DFT results

formula	symmetry	case	method	remark	highest phonon wavenumber at q = 0 (without LO–TO splitting) [cm⁻¹]	measured
NbPt	Pmma	+1.6% uniaxial strain along [001], other dimensions held	SG4	without LO-TO splitting	210	-
MgP4	P21/c	at 5 GPa	PBEsol	without LO-TO splitting	497	-
cubic MgYAuGa	F-43m, cubic	uniaxial ε_[110] = +2%, ε⊥ = 0	HSE06	without LO-TO splitting	211	-
Cs2ThAu2Se4	C2/m	-	PBEsol	without LO-TO splitting	200	-
hexagonal YRh	P6_3/mmc, hexagonal	-	r2SCAN	without LO-TO splitting	191	-
trigonal BaRhSbO6	P312, trigonal	-	PBEsol	without LO-TO splitting	636	-
Cs3OI	Pm-3m	on the lattice of Rb3OI	N12	without LO-TO splitting	117	-
monoclinic Nb9Fe2Ru	C2/m, monoclinic	-	r2SCAN	without LO-TO splitting	269	-
monoclinic ordered Sb2Te0.5Se2.5	Cm, monoclinic	-	rVV10	without LO-TO splitting	186	-
orthorhombic CoTeI	Pmmn, orthorhombic	uniaxially strained by +2.4% along [100]	LDA	without LO-TO splitting	249	-
FeSi-type PtAl	-	+2.25% shear deformation between [110] and [001]	r2SCAN	without LO-TO splitting	345	-
tetragonal Zr6WPt	I4/mmm, tetragonal	-	MACE-MPA-0 (machine-learned potential)	without LO-TO splitting	176	-
KSbTe2	R3m	-	r2SCAN	without LO-TO splitting	157	-
monoclinic InSe	C2/m, monoclinic	ε_biax = +1.5% in the (100) plane	rVV10	doubtful: it relaxed to a cell whose proportions differ from the given one's by over 8%; without LO-TO splitting	201	unstrained InSe (γ (3R), R3m): highest zone-centre phonon 225 cm⁻¹ (single crystal, A1 nonpolar mode, Raman scattering)
tetragonal ordered In0.8Al0.2As	I-4m2, tetragonal	-	PET-OMAD-S (machine-learned potential)	without LO-TO splitting	337	-
CaTiIrIn	F-43m	-	PBEsol	without LO-TO splitting	267	-
monoclinic Ta2Se3	P2_1/m, monoclinic	ε_biax = +1.2% in the (100) plane	r2SCAN	without LO-TO splitting	277	-
AgP2	P21/c	-	PBEsol	without LO-TO splitting	468	-
monoclinic MgP2O6	C2/m, monoclinic	-	SevenNet-l3i5 (machine-learned potential)	without LO-TO splitting	1228	-
trigonal Ce2N2Se	P-3m1, trigonal	ε_biax = -1% in the (0001) plane	HSE06	without LO-TO splitting	490	-
10H-ZnS	-	+1.5% (11-20) biaxial strain, out-of-plane dimension fixed	PBEsol	without LO-TO splitting	327	unstrained ZnS (F-43m): highest zone-centre phonon 277 cm⁻¹ (Raman scattering at room temperature)
half-Heusler ZrCoBi	-	uniaxially strained by +2% along [110]	PBEsol	without LO-TO splitting	224	-
trigonal Hf3TiSe5Te3	P3m1, trigonal	2 GPa	r2SCAN+rVV10	without LO-TO splitting	290	-
cubic CuRh2Al	Fm-3m, cubic	-	r2SCAN	without LO-TO splitting	306	-